Simulation summary

YZr3N4 [Cmmm], neutral H interstitial, 32-atom cell, from the pure elements
functional: LDA
remark: doubtful: it includes the strain energy of another functional's geometry
defect formation energy: 0.76 eV

NbTaSrBaO₆ [F4̄3m]
functional: PBEsol
volume: 13.3 Å³ per atom

CrLiBr₄ [P2/m], 2D sheet, thickness of 3 layers
functional: r²SCAN+rVV10
mean electron mass: 1.06 electron masses

InGaSTe [R3m]
functional: TM
calculated band gap: 0.83 eV

Cd3Se2Te [Fdd2]
functional: PET-OMat-S+D3(BJ) (machine-learned potential)
volume: 30.6 Å³ per atom

stishovite (silicon dioxide) [P4₂/mnm], (100) face, 4.2-Å-thick slab
functional: r2SCAN
mean distance to the nearest neighbour: 1.688 Å
distance between the film's outermost nuclei: 3.836 Å
shortest distance between two atoms: 1.682 Å

Cr₂ScRbO₈ [C2/m], neutral scandium-on-chromium antisite (Sc_Cr), relative to the pure elements, supercell of 36 atoms
functional: r2SCAN
remark: doubtful
defect formation energy: 1.12 eV

Pt2GeSn [Pmmn], (100) surface, 6.0 Å film
functional: r²SCAN+SOC
density of states within about 0.2 eV of the Fermi level: 0.390 states/eV per atom

ScRu2Ga2 [P4/mbm], (100) surface, 7.0 Å film
functional: r²SCAN+SOC
remark: doubtful: it includes the strain energy of another functional's geometry
surface energy: 2.12 J/m²

YMn2Ga4 [I4/mmm], (101) surface, 12.1 Å film
functional: r²SCAN+rVV10
work function: 4.62 eV

Al₂Au₄Sr₃ [C2/m]
functional: PBEsol
density of states within about 0.4 eV of the Fermi level: 0.561 states/eV per atom

Pt₈La₂P [Cm]
functional: PBEsol
density of states within about 0.4 eV of the Fermi level: 0.447 states/eV per atom

Al₅IrTi [P4/mmm], ruthenium-for-iridium substitution (Ru_Ir), 1 out of 4
functional: r²SCAN+SOC
substitution energy: 0.68 eV

sodium nickelate (NaNiO₂) [P2₁/c]
functional: PBEsol
volume: 9.8 Å³ per atom
experiment: NaNiO2 (C2/m): volume 9.98 Å³/atom (diffraction)

PtSnSSe₃ [Cm], 2D sheet, 1-layer
functional: rev-vdW-DF2
energy of formation: -0.32 eV per atom

Pt₂CoHf(100) surface [I4/mmm], 5.8-Å-thick slab
functional: HSE06
density of states within about 0.2 eV of the Fermi level: 0.462 states/eV per atom
spin polarisation near the Fermi level: -27.69 %
largest spin moment on one atom: 1.972 μB

ZnAu₂At₄ [P4̄2m], mercury-for-gold substitution (Hg_Au), 1 out of 8
functional: HSE06
remark: doubtful
calculated widest gap near the Fermi level: 0.656 eV

BiSc₄S₂ [P2₁/m], neutral scandium monovacancy (V_Sc) (4-fold site), relative to the pure elements, supercell of 28 atoms
functional: TM
remark: doubtful: it includes the strain energy of another functional's geometry
defect formation energy: 1.75 eV

Sr2PdAg3Sb4 [P-4m2]
functional: HSE12
density of states within about 0.4 eV of the Fermi level: 0.273 states/eV per atom

Rb₂Cs₃I₅(100) surface [C2/m], 15.3-Å-thick slab
functional: HISS
calculated band gap: 4.17 eV

Zn₄Au₂Zr₃(001) surface [C2/m], 14.0-Å-thick slab
functional: r²SCAN+SOC
remark: doubtful: it includes the strain energy of another functional's geometry
surface energy: 1.45 J/m²

Tl₅LaS₄ [C2/m]
functional: r2SCAN
shortest distance between two atoms: 2.833 Å

Ga₅InMg₆(010) surface [C2/m], 19.3-Å-thick slab
functional: r²SCAN+D3(BJ)
density of states within about 0.2 eV of the Fermi level: 0.378 states/eV per atom

NbLi₅O₅ [C2/c], neutral niobium monovacancy (V_Nb), cell size N_atoms = 44
functional: r2SCAN
net spin moment of the cell: 3 μB
largest spin moment on one atom: 0.717 μB

GaNiPt₄(100) surface [Cmmm], 7.8-Å-thick slab
functional: v2-sregTM
net moment: 0.20 μB per atom

RhIrW, (010) thin film, roughly 9 angstroms thick, using the ordered phase's crystallographic axes, outermost iridium atoms replaced by nickel
functional: HSE06
calculated band gap: 0.00 eV

Mn2CoSb [F-43m]
functional: HSE06
remark: doubtful
calculated band gap: 0.00 eV

Cu2ZnGeS2Se2 [Fmm2], neutral Ar interstitial, 40-atom cell, from the pure elements
functional: r²SCAN+D3(BJ)-ATM
remark: doubtful: it includes the strain energy of another functional's geometry
defect formation energy: 3.71 eV

Al₂RhRu [Fm3̄m], neutral ruthenium monovacancy (V_Ru), relative to the pure elements, supercell of 32 atoms
functional: r²SCAN-L
remark: doubtful: it includes the strain energy of another functional's geometry
defect formation energy: 1.47 eV

Mo₂W₃Nb₃(100) surface [Immm], 9.0-Å-thick slab
functional: optB88-vdW
density of states within about 0.2 eV of the Fermi level: 0.761 states/eV per atom

Co₂AsTe₂ [P6₃/mmc], 2D sheet, thickness of 4 layers
functional: rVV10
work function: 4.80 eV

In₃PtBa(100) surface [I4mm], 9.5-Å-thick slab
functional: r2SCAN
surface energy: 0.71 J/m²